Simulation summary

Formula, Space group, Case, Method, Result, expt.
rhombohedral InGaSeTe, R3m, "isolated sheet, 1 layer", r2SCAN+rVV10, hole eff. mass (directional harmonic avg.) 0.215 mₑ, -
2H-elemental silicon, -, -, DFT (PBE), average volume per atom 20.5 Å^3/atom, Si (Fd-3m): volume 20.02 Å³/atom (diffraction)
monoclinic Mg3CdZn4O8, Pm, "neutral O monovacancy (V_O) (site 4 of 6), 32-atom cell", HSE06@PBE, calculated widest DOS gap near the Fermi level EF 2.705 eV; calculated electronic gap between occupied and empty levels 2.705 eV, -
monoclinic BiSb3Se3Te3, Cm, "isolated sheet, 2 layers", PET-OMAD-S+D3(BJ) (machine-learned potential), cleaving energy 0.72 J/m², -
W2S3Se, Pm, "sheet, 1 layer", PBE+D3(BJ), average nearest-neighbor distance ⟨dNN⟩ 2.429 Å; separation of the outermost nuclei along the surface normal 3.312 Å; lattice parameter a 3.190 Å; cell parameter along the b axis 5.519 Å, -
hexagonal ScCrC2, P63/mmc, -, TPSS, density of states within about 0.4 eV of the Fermi energy 0.477 states/eV per atom, -
Th2S3-type dititanium trioxide, Pnma, "(100) face, 15.6 Å film", DFT (PBEsol), vacuum work function 5.08 eV, "Ti2O3 (R-3c): work function 3.9 eV (single crystal, (10-12) face, UHV cleaved)"
CsCl-type ScAg, -, "(110) face, 4.8 Å film", revPBE, calculated electronic band gap 0.00 eV, -